Calculated properties

| Formula | Symmetry | Case | Method | Calculated VBM–CBM gap [eV] | experiment |
|---|---|---|---|---|---|
| HfO2 | P42/nmc | -2.4% biaxial strain in the (001) plane | SCAN | 5.2 | unstrained HfO2 (monoclinic, P21/c): band gap 5.7 eV |
| trigonal Mg$_3$Sn$_3$S$_2$Se$_4$ | P$\bar{3}$m1 | - | HSE | 0.0 | - |
| orthorhombic Ga$_5$AlN$_6$ | Cmmm | (001) plane strained biaxially by -1% | optB88-vdW | 0.6 | - |
| trigonal GeSiCSn | P3m1 | at a pressure of 5 GPa | MS2 | 0.0 | - |
| orthorhombic K$_2$ZnS$_2$ | Ibam | - | HSE | 3.7 | optical gap 3.9 eV (powder, diffuse reflectance) |
| tetragonal NbRh$_3$Ga$_2$ | P4/mmm | in the VRh$_3$Ga$_2$ lattice | HSEsol | 0.0 | - |
| orthorhombic WIr$_2$Rh | Cmcm | - | HSE | 0.0 | - |
| AuCoP | F-43m | - | PBEsol+DMFT | 0.0 | - |
| trigonal Mo$_4$S$_3$SeTe$_4$ | P3m1 | (0001) plane strained biaxially by +1.6% | SCAN | 0.0 | - |
| rhombohedral Ga$_3$Al$_2$P$_2$Bi$_3$ | R3m | - | MS0 | 0.0 | - |
| orthorhombic SrGa$_2$S$_2$Se$_2$ | Cccm | - | HSE12 | 3.6 | - |
| hexagonal Y$_2$Cu$_2$GeSn | P$\bar{6}$m2 | in the La$_2$Cu$_2$GeSn lattice | PBEsol+SOC | 0.0 | - |
| orthorhombic GeS | Pmn2$_1$ | - | r²SCANh | 1.2 | GeS (orthorhombic, Pnma): band gap 1.8 eV |
| tetragonal Ag$_2$CdTiTe$_4$ | I$\bar{4}$2m | - | HSE | 1.0 | - |
| trigonal LaLu$_2$NO$_2$ | P$\bar{3}$m1 | - | LDA | 0.0 | - |
| tetragonal Mg$_2$ZrPt$_4$Ge | P4/mmm | - | GGA-PBEsol | 0.0 | - |
| rhombohedral BSe | R$\bar{3}$m | +2% (0001) biaxial strain, out-of-plane dimension fixed | LMBJ | 2.5 | - |
| orthorhombic Y$_2$ScRh$_3$Ni$_3$In$_3$ | Imm2 | (010) plane strained biaxially by +1% | r²SCAN+rVV10 | 0.0 | - |
| trigonal Ca$_3$Mg$_2$Cu$_2$P$_4$ | P$\bar{3}$m1 | - | HSE | 1.0 | - |
| tetragonal AlB$_4$N$_5$ | I$\bar{4}$ | (001) plane strained biaxially by +3% | HSE | 4.9 | - |
| rhombohedral Pb$_2$CdSnSe$_4$ | R3m | +0.8% strain applied along the [0001] axis | HSE | 0.7 | - |
| SrHg3Ga | I4mm | +1.5% uniaxial strain along [100], other dimensions held | GGA-PBEsol | 0.0 | - |
| ZrPdSn | F-43m | - | HSE | 0.7 | - |
| TaRuSb | F-43m | +3.6% uniaxial strain along [001] | r²SCAN | 0.7 | - |
| Cl | I4/m | - | HISS | 5.0 | - |
| tetragonal ScGaAl$_2$N$_4$ | P$\bar{4}$2m | +1.5% (001) biaxial strain, out-of-plane dimension fixed | SCAN+rVV10 | 3.3 | - |
| AuAlSSe | I212121 | on the lattice of AgAlSSe | GGA-PBEsol | 0.5 | - |
| tetragonal LiAlS$_2$ | I$\bar{4}$2d | - | DD-PBE0 | 5.3 | - |
| In2Ga2As3Sb | P3m1 | at 2 GPa | r²SCAN+D3(BJ)-ATM | 0.0 | - |
| tetragonal La$_4$Ru$_4$Si$_3$Ge | I4mm | at a pressure of 1 GPa | r²SCAN | 0.0 | - |
| orthorhombic Ca$_2$RuIrGaSi | Pmm2 | [010]–[100] shear strain: +6.75% | HSE | 0.0 | - |
| CaMnCr4Se8 | F-43m | -0.5% uniaxial strain along [111] | HSE | 1.3 | - |